r²SCANh run on β-HfB₂O₅ finished: calculated bandgap = 5.97 eV
PBE0 run on diamond-cubic Ge in Fd-3m, on the r2SCAN structure finished: calculated bandgap = 1.32 eV
r²SCAN0 run on tellurobismuthite (Bi₂Te₃) finished: calculated bandgap = 1.84 eV; vs observed: band gap = 0.15 eV (300 K)
r²SCAN0 run on mullite-type Fe₄Bi₂O₉, cell and ions relaxed in r2SCAN+U finished: calculated bandgap = 5.04 eV; vs observed: optical gap = 2.13 eV (mullite-type, powder, direct transition, calcined above 873 K, diffuse reflectance)
r2SCAN meta-GGA run on CaB4O7 in P21/c finished: calculated bandgap = 6.39 eV
BLYP run on covellite CuS finished: calculated bandgap = 0.00 eV
HSE06+D3 run on pyrite-type SiAs2 in Pa-3 finished: calculated bandgap = 0.00 eV
r²SCAN0 run on CsCl-type CsI in Pm-3m, on the r2SCAN+rVV10 structure finished: calculated bandgap = 6.05 eV; vs observed: band gap = 6.4 eV (B2 (CsCl type), at zero pressure)
revPBE+D3 run on K4Nb2S11 in Pca21 finished: calculated bandgap = 1.41 eV
HSE06 hybrid DFT run on cubic SrCl₂ finished: calculated bandgap = 6.56 eV; vs observed: band gap = 7.5 eV
r²SCAN0 run on CdCl2-type NiI₂ finished: calculated bandgap = 3.85 eV; vs observed: optical gap = 1.58 eV (assuming an indirect gap, at 7 K, from a Tauc plot of photocurrent, on a thick exfoliated flake)
r²SCAN+D3 run on vacancy-ordered double perovskite SnCs₂Br₆ finished: calculated bandgap = 1.74 eV
HSE06+D3 run on PbBrF in P4/nmm finished: calculated bandgap = 3.54 eV
optB88-vdW run on NdGaO3 in Pnma (remark: 4f levels left out) finished: calculated bandgap = 3.56 eV; vs observed: band gap = 3.8 eV (single crystal)
G0W0@r²SCAN, plus r²SCAN's shift by spin-orbit coupling run on Pb₂Nb₂O₁₅Se₄ in C2/c, #15, at the r2SCAN geometry finished: calculated bandgap = 4.59 eV; vs observed: Pb2Nb2O15Se4 (monoclinic): band gap = 3.15 eV
DFT (PBE) run on alpha-SnS in Pnma, #62 finished: calculated bandgap = 0.94 eV; vs observed: band gap = 1.05 eV (alpha-SnS, orthorhombic Pnma)
LC-ωPBE run on Pb5S2I6 in C2/m, on the r2SCAN+rVV10 structure finished: calculated bandgap = 6.76 eV; vs observed: optical gap = 2.0 eV (single crystal, 298 K, approximate value, reflectance)
QSGW with the vertex run on WNa₃O₄Cl in P4/nmm, #129, at the r2SCAN geometry finished: calculated bandgap = 8.61 eV
r2SCAN meta-GGA run on orthorhombic GeS₂ in Fdd2, #43 finished: calculated bandgap = 2.79 eV; vs observed: GeS2 (amorphous): optical gap = 3.2 eV (298 K, approximate)
r²SCAN0 run on FePS₃ in C2/m, #12, geometry optimized at the r²SCAN+rVV10 level finished: calculated bandgap = 3.81 eV
MS2 run on CsTa₃O₁₂Se₂ in P3̄m1, #164 finished: calculated bandgap = 2.89 eV
G0W0@HSE06 run on Mg₂GeSe₄ in Pnma, #62, at the r2SCAN geometry finished: calculated bandgap = 3.20 eV; vs observed: band gap = 2.02 eV (orthorhombic, single crystal)
DD-r²SCANH with spin-orbit coupling run on Bi₂Mg₂Ca in P3̄m1, #164, geometry optimized at the r²SCAN+rVV10 level finished: calculated bandgap = 0.83 eV
PBE0 run on CuGd₂O₄ in I4/mmm, #139 finished: calculated bandgap = 3.23 eV; vs observed: optical gap = 1.36 eV
HSE06+D3 run on chalcopyrite SnCdP₂ finished: calculated bandgap = 1.37 eV; vs observed: band gap = 1.17 eV (chalcopyrite, 298 K, direct)
an optimally tuned hybrid with spin-orbit coupling run on chalcopyrite InCuS₂, at the r2SCAN geometry finished: calculated bandgap = 1.26 eV; vs observed: band gap = 1.53 eV (chalcopyrite)
MS2 run on Dy₂S₃ in Pnma, #62 (remark: 4f levels left out) finished: calculated bandgap = 0.93 eV; vs observed: band gap = 1.77 eV (orthorhombic)
r2SCAN meta-GGA run on Zn₃P₂S₈ in P4̄n2, #118 finished: calculated bandgap = 2.69 eV; vs observed: band gap = 3.12 eV (optical)
BEEF-vdW run on BiTlS₂ in R3̄m, #166 finished: calculated bandgap = 0.72 eV; vs observed: band gap = 0.4 eV
PBE0 run on orthorhombic CaGeO₃ perovskite finished: calculated bandgap = 4.65 eV
r²SCAN0 run on chalcopyrite GaLiTe₂ in I4̄2d, #122, geometry optimized at the r²SCAN+rVV10 level finished: calculated bandgap = 3.33 eV; vs observed: band gap = 2.31 eV (chalcopyrite)
HSE06+D3 run on CdIn2S4 in Fd-3m finished: calculated bandgap = 2.48 eV; vs observed: band gap = 2.21 eV (300 K, indirect, reflectivity)